At the r²SCAN+U level, CdFeF5 (Immm) shows an average volume per atom of 14.5 A^3/atom. At the PBE level, BaGaGeBi (No. 139) shows an average volume per atom of 29.9 A^3/atom. According to r²SCAN+rVV10, LiCa2AuP2 (P-6m2) has an average volume per atom of 19.9 A^3/atom. According to r2SCAN, sodium lanthanum sulfide (NaLaS2) (No. 141) has an average volume per atom of 25.6 A^3/atom. At the r2SCAN level, TiVB4 (I-4m2) shows an average volume per atom of 8.1 A^3/atom. According to r2SCAN, GaAlP2 (R3m) has an average volume per atom of 20.4 A^3/atom. According to HSE06, lithium aluminum oxide (LiAlO2) (No. 186) has an average volume per atom of 8.1 A^3/atom. When LiAlO2 (P41212) is measured, the volume is 10.43 Å³/atom (345 K, diffraction). At the r2SCAN level, zirconium nickel hydride (Zr2Ni2H) (No. 6) shows an average volume per atom of 13.5 A^3/atom. According to r²SCAN+rVV10, hafnium iron telluride (Hf5FeTe2) (No. 140) (no spin) has an average volume per atom of 20.2 A^3/atom. At the r2SCAN level, NpSi2 (I41/amd) shows an average volume per atom of 19.0 A^3/atom. At the r²SCAN+rVV10 level, CuTa2S4 (Pmc21) shows an average volume per atom of 17.9 A^3/atom. According to r2SCAN, KHgSb (P63/mmc) has an average volume per atom of 34.6 A^3/atom. According to r²SCAN+rVV10, barium tantalum selenide (BaTa2Se4) (No. 35) has an average volume per atom of 24.8 A^3/atom. According to r2SCAN, USi2B2 (P4/mmm) has an average volume per atom of 12.6 A^3/atom. At the r²SCAN+rVV10 level, monoclinic K2ReBr6 shows an average volume per atom of 30.4 A^3/atom. Experimentally, K2ReBr6 (Fm-3m) has a volume of 31.65 Å³/atom (diffraction). According to r²SCAN+rVV10, RaSr2Bi2 intermetallic (No. 15) has an average volume per atom of 48.7 A^3/atom.